First-principles data

At the GGA-PBE level, CaMn4Al8 (space group No. 139) shows a volume per atom of 15.3 Å3/atom.
At the GGA-PBEsol level, Ti2SiPb (space group P-6m2) shows a near-Fermi-level density of states (DOS, window half-width ≈ 0.2 eV) of 0.602 states/eV per atom and a mean Fermi speed of 2.760 10⁵ m/s.
At the LDA level, a two-dimensional structure of FePS4 shows an E_vac − E_VBM of 5.47 eV.
At the GGA-PBE level, PrMnCo (space group No. 46) (-2.4% biaxial strain parallel to (001)) shows a cell length a of 5.211 Å, a b-axis lattice constant of 7.170 Å, a cell length c of 5.007 Å, a mass per unit volume of 9.045 g/cm³, an average nearest-neighbour interatomic distance of 2.658 Å and a shortest Mn nearest-neighbour distance of 2.503 Å.
At the PET-OMat-S (machine-learned potential) level, Co3Cu (space group No. 139) (+1.6% biaxial strain parallel to (110)) shows a volume per atom of 11.3 Å3/atom.
At the SevenNet-0 (machine-learned potential) level, BaZnNF (space group P4/nmm) shows a formation energy of -1.50 eV atom⁻¹.
According to PET-OMAD-S (machine-learned potential), TaWO5 (space group Amm2) (+3% biaxial strain in the (100) plane) has a volume per atom of 14.2 Å3/atom.
According to LDA, InGaPAs (space group No. 6) (-3% biaxial strain parallel to (100)) has a strain energy per atom of 21.68 meV per atom and an average in-plane stress (tensile positive) of -5.111 GPa.
At the GGA-PBE level, Nd2Zn3Tl3 (space group No. 47) (-0.8% biaxial strain parallel to (010)) shows a near-Fermi-level density of states (DOS, window half-width ≈ 0.2 eV) of 1.261 states/eV per atom, a spin polarisation of the electronic states near the Fermi level of 42.14 %, a largest on-site spin moment of 3.173 μB, a strain energy per atom of 0.704 meV per atom and an average in-plane stress (tensile positive) of -0.555 GPa.
At the r²SCAN level, Ti2NbCo8Cu (space group No. 25) (+2% biaxial strain parallel to (001)) shows a near-Fermi-level density of states (DOS, window half-width ≈ 0.4 eV) of 1.325 states/eV per atom and an average in-plane stress (tensile positive) of 6.836 GPa.
At the GGA-PBEsol level, TiVO4 (space group Cmmm) (+0.5% biaxial strain in the (010) plane) shows a net magnetization of 0.17 μ_B/atom.
At the GGA-PBEsol level, CuAl3 (space group No. 123) shows a near-Fermi-level density of states (DOS, window half-width ≈ 0.2 eV) of 0.297 states/eV per atom.
According to MACE-MPA-0 (machine-learned potential), Mn3SSe2 (space group No. 12) has a formation energy of -0.41 eV atom⁻¹.
When GeTe2 (amorphous) is measured, the optical gap is 0.85 eV (film, as-deposited by vacuum evaporation, Tauc plot). At the GGA-PBE level, GeTe2 (space group No. 137) shows a theoretical electronic band gap of 0.00 eV.
In experiments on TiFeO3 (R-3), the volume is 10.53 Å³/atom (diffraction). According to GGA-PBE, TiFeO3 (space group R3c) has a volume per atom of 10.4 Å3/atom.
At the BLYP level, a two-dimensional structure of MoS2 shows an E_vac − E_CBM of 4.34 eV.
At the SevenNet-0 (machine-learned potential) level, HfZrGe2O8 (space group No. 82) shows a lowest optical phonon frequency at Γ (imaginary shown as negative) of 128.4 cm⁻¹.
At the GGA-PBE level, GaAlN2 (space group No. 156) (+1.5% biaxial strain parallel to (11-20)) shows a cell length a of 3.201 Å, a cell length c of 5.220 Å, a mass per unit volume of 4.524 g/cm³, an average nearest-neighbour interatomic distance of 1.936 Å, a shortest N nearest-neighbour distance of 1.927 Å and a longest N–neighbour distance in the first coordination sphere of 2.006 Å.
At the rSCAN level, Nb3TiO8 (space group No. 12) (remark: doubtful) shows a net magnetization of 0.17 μ_B/atom.
According to GGA-PBE, GaAlPSb (space group Pmm2) (on the lattice of GaAlAsSb) has a lowest optical phonon frequency at Γ (imaginary shown as negative) of 80.75 cm⁻¹.
Experiment gives unstrained HfB2 (P6/mmm) a volume of 9.90 Å³/atom (diffraction). At the MACE-MPA-0 (machine-learned potential) level, AlB2-type HfB2 (space group No. 191) (+2.4% biaxial strain parallel to (0001)) shows a volume per atom of 10.3 Å3/atom.
At the LDA level, Ti4S3Se4Te (space group No. 156) (remark: doubtful: it includes the strain energy of another functional's geometry) shows a formation energy of -1.08 eV atom⁻¹.
At the HSE06@PBE level, ZnPbO2 (space group P4mm) (+2% uniaxial strain along [100], other dimensions held) shows a theoretical electronic band gap of 2.87 eV.
At the PET-MAD-S 1.6 (machine-learned potential) level, Al2GaP3 (space group Imm2) shows a formation energy of -0.66 eV atom⁻¹.